DFT results

CSnTa₂ (space group R-3m) was studied in GGA-PBEsol, where its cell volume per atom equals 15.6 Å³/atom.

Within PET-OMat-S (machine-learned potential), Pt6AuBi (space group Fm-3m) is found to have a cell volume per atom of 17.0 Å³/atom.

BaSr3Au2O4I2 (space group Cm) was studied in GGA-PBEsol, where its cell volume per atom equals 25.0 Å³/atom.

AgAl₂PdTa₂ (space group C2/m) was studied in r²SCAN+rVV10, where its cell volume per atom equals 15.7 Å³/atom.

Within r²SCAN, Ba₂S₂Te₂Ti (space group I4/mmm) is found to have a cell volume per atom of 29.7 Å³/atom.

B19 PtTi (ε_biax = -2% in the (001) plane) was studied in HSE06, where its cell volume per atom equals 14.9 Å³/atom. As measured, unstrained PtTi (Pm-3m) has a volume of 16.26 Å³/atom (diffraction).

Within SCAN, B₃InN₄ (space group P-43m) (ε_biax = +2% in the (111) plane) is found to have a cell volume per atom of 8.3 Å³/atom.

AlIr₂SiSr₂ (space group P4mm) was studied in HSE06, where its cell volume per atom equals 23.8 Å³/atom.

CaCoH₆Li (space group F-43m) (ε_biax = -1% in the (110) plane) was studied in MACE-MPA-0 (machine-learned potential), where its cell volume per atom equals 8.6 Å³/atom.

Y2In2S (space group R-3m) (+2% biaxial strain in the (0001) plane) was studied in HSE06, where its cell volume per atom equals 27.1 Å³/atom.

Within N12, C₂SiTi (space group P3m1) is found to have a cell volume per atom of 11.2 Å³/atom.

LiNbS₃ (space group Amm2) was studied in GGA-PBEsol, where its cell volume per atom equals 22.6 Å³/atom.

Within HSE12s, Cd₃ClI₂Sb (space group Pm) is found to have a cell volume per atom of 39.4 Å³/atom.

In3PAs2 (space group Cmc21) was studied in PET-OMat-S (machine-learned potential), where its cell volume per atom equals 28.6 Å³/atom.

BaAg2HfSeS3 (space group P1) was studied in GGA-PBEsol, where its cell volume per atom equals 24.7 Å³/atom.

epsilon-FeSi-type NiSi (ε_[111] = +2.4%, uniaxial) was studied in PET-OMat-S (machine-learned potential), where its cell volume per atom equals 11.5 Å³/atom. As measured, unstrained NiSi (Pnma) has a volume of 12.15 Å³/atom (diffraction).

Within SevenNet-0 (machine-learned potential), Ga₃Mg₂Ru (space group R-3m) is found to have a cell volume per atom of 16.8 Å³/atom.

AsGa₃Sb₂ (space group P3m1) (pressurized to 6 GPa) was studied in HSE06, where its cell volume per atom equals 24.7 Å³/atom.

Within r²SCAN, Al₆CuTi (space group P4/mmm) is found to have a cell volume per atom of 15.1 Å³/atom.

Within HISS, La3YAg4Te8 (space group P1) is found to have a cell volume per atom of 32.5 Å³/atom.

marcasite FeS2 (space group Pnnm) (at 8 GPa) was studied in PET-OMAD-S (machine-learned potential), where its cell volume per atom equals 12.4 Å³/atom. Measurements on FeS2 (Pnnm) at ambient pressure find a volume of 13.61 Å³/atom (diffraction).

AgSc2AsSe2 (space group I-4m2) (+3% uniaxial strain along [100]) was studied in vdW-DF3-opt2, where its cell volume per atom equals 27.5 Å³/atom.

CoMg₄ (space group I4/m) was studied in HSE12s, where its cell volume per atom equals 18.5 Å³/atom.

Ge₃PbSi₈ (space group P3m1) was studied in PET-OMAD-S (machine-learned potential), where its cell volume per atom equals 22.0 Å³/atom.